Computed values

Q: What does r2SCAN give for rhombohedral ordered AlAs0.2Sb0.8 (R3m, No. 160) (+2% strain applied along the [1-100] axis) (remark: without LO-TO splitting)?
A: The highest zone-center phonon frequency is 357 cm⁻¹.

Task: estimate the r2SCAN result for 9R-zinc(II) sulfide (remark: without LO-TO splitting).
Answer: highest zone-center phonon frequency 339 cm⁻¹
Experiment gives ZnS (F-43m) a highest zone-centre phonon of 276.9 cm⁻¹ (inelastic neutron scattering at room temperature).

Q: What does rVV10 give for rhombohedral indium(II) telluride (InTe) (R3m, No. 160) (remark: without LO-TO splitting)?
A: The highest zone-center phonon frequency is 190 cm⁻¹.

Q: What does r2SCAN give for monoclinic Ge2 S5 Sb1 Sc1 (Cm, No. 8) (remark: without LO-TO splitting)?
A: The highest zone-center phonon frequency is 309 cm⁻¹.

Q: What does rev-vdW-DF2 give for monoclinic gold monobromide (AuBr) (C2/m, No. 12) (fixed AuI cell) (remark: without LO-TO splitting)?
A: The highest zone-center phonon frequency is 201 cm⁻¹.

Task: estimate the r2SCAN result for orthorhombic perovskite MgTiO3 (Pnma) (remark: without LO-TO splitting).
Answer: highest zone-center phonon frequency 793 cm⁻¹
Experiment gives MgTiO3 (R-3) a highest zone-centre phonon of 714 cm⁻¹ (powder, 293 K, Raman spectroscopy).

Task: estimate the HSE06 result for tetragonal TaRu2Al intermetallic (I-4m2, No. 119) (remark: without LO-TO splitting).
Answer: highest zone-center phonon frequency 325 cm⁻¹

Task: estimate the PBEsol result for orthorhombic GaAl2P3 (gallium aluminum phosphide) (Imm2, No. 44) (+2% [100] uniaxial strain, lateral dimensions fixed) (remark: without LO-TO splitting).
Answer: highest zone-center phonon frequency 431 cm⁻¹

Q: What does r2SCAN give for rhombohedral NiWF6 (nickel tungsten fluoride) (R-3, No. 148) (remark: without LO-TO splitting)?
A: The highest zone-center phonon frequency is 606 cm⁻¹.

Task: estimate the EAM (force field) result for D022 TaNi3 (I4/mmm, No. 139) (ε_biax = -2.4% in the (001) plane) (remark: without LO-TO splitting).
Answer: highest zone-center phonon frequency 296 cm⁻¹

Task: estimate the PBEsol result for GePbCSn (P-4m2) (remark: without LO-TO splitting).
Answer: highest zone-center phonon frequency 472 cm⁻¹

Task: estimate the PBEsol result for monoclinic calcium dioxide (CaO2) (C2/c, No. 15) (ε_biax = -3% in the (001) plane) (remark: without LO-TO splitting).
Answer: highest zone-center phonon frequency 903 cm⁻¹

Q: What does HISS give for cubic TaRhRuCu intermetallic (F-43m, No. 216) (remark: without LO-TO splitting)?
A: The highest zone-center phonon frequency is 215 cm⁻¹.

Q: What does r2SCAN give for δ-tungsten mononitride (+0.75% [0001]/[1-100] shear strain) (remark: without LO-TO splitting)?
A: The highest zone-center phonon frequency is 484 cm⁻¹.

Task: estimate the LDA result for monoclinic Ge1 S1 Se1 (P2/m, No. 10) (fixed SiSeS cell) (remark: without LO-TO splitting).
Answer: highest zone-center phonon frequency 366 cm⁻¹

Task: estimate the HSE06 result for trigonal F6 In1 P1 V1 (P3, No. 143) (remark: without LO-TO splitting).
Answer: highest zone-center phonon frequency 794 cm⁻¹

Q: What does r2SCAN give for RbPtO6Cl (P312) (remark: without LO-TO splitting)?
A: The highest zone-center phonon frequency is 749 cm⁻¹.

Task: estimate the PET-OMAD-S (machine-learned potential) result for MgHg2ZnSe4 (R3m) (remark: without LO-TO splitting).
Answer: highest zone-center phonon frequency 290 cm⁻¹

Task: estimate the HSE06 result for tetragonal ordered ZrIn0.5Ga0.5 (P4/mmm, No. 123) (remark: without LO-TO splitting).
Answer: highest zone-center phonon frequency 220 cm⁻¹

Task: estimate the PBEsol result for rhombohedral ordered Cd0.2Hg0.4Zn0.4Se (R3m, No. 160) (remark: without LO-TO splitting).
Answer: highest zone-center phonon frequency 221 cm⁻¹

Task: estimate the PBEsol result for cubic cuprous nitride (Cu3N) (Pm-3m, No. 221) (remark: without LO-TO splitting).
Answer: highest zone-center phonon frequency 673 cm⁻¹
Measurements on Cu3N (cubic anti-ReO3, Pm-3m) find a highest zone-centre phonon of 629.1 cm⁻¹ (film, FTIR reflectivity and transmissivity).

Q: What does rVV10 give for monoclinic Pd1 S1 Ta1 Te3 (Cm, No. 8) (fixed PtPdTe3S cell) (remark: without LO-TO splitting)?
A: The highest zone-center phonon frequency is 258 cm⁻¹.

Q: What does rVV10 give for monoclinic Ga2 S1 Se2 (Cm, No. 8) (ε_biax = -4.5% in the (100) plane) (remark: without LO-TO splitting)?
A: The highest zone-center phonon frequency is 351 cm⁻¹.

Q: What does BEEF-vdW give for tetragonal MoNi2Al intermetallic (P4/mmm, No. 123) (remark: without LO-TO splitting)?
A: The highest zone-center phonon frequency is 324 cm⁻¹.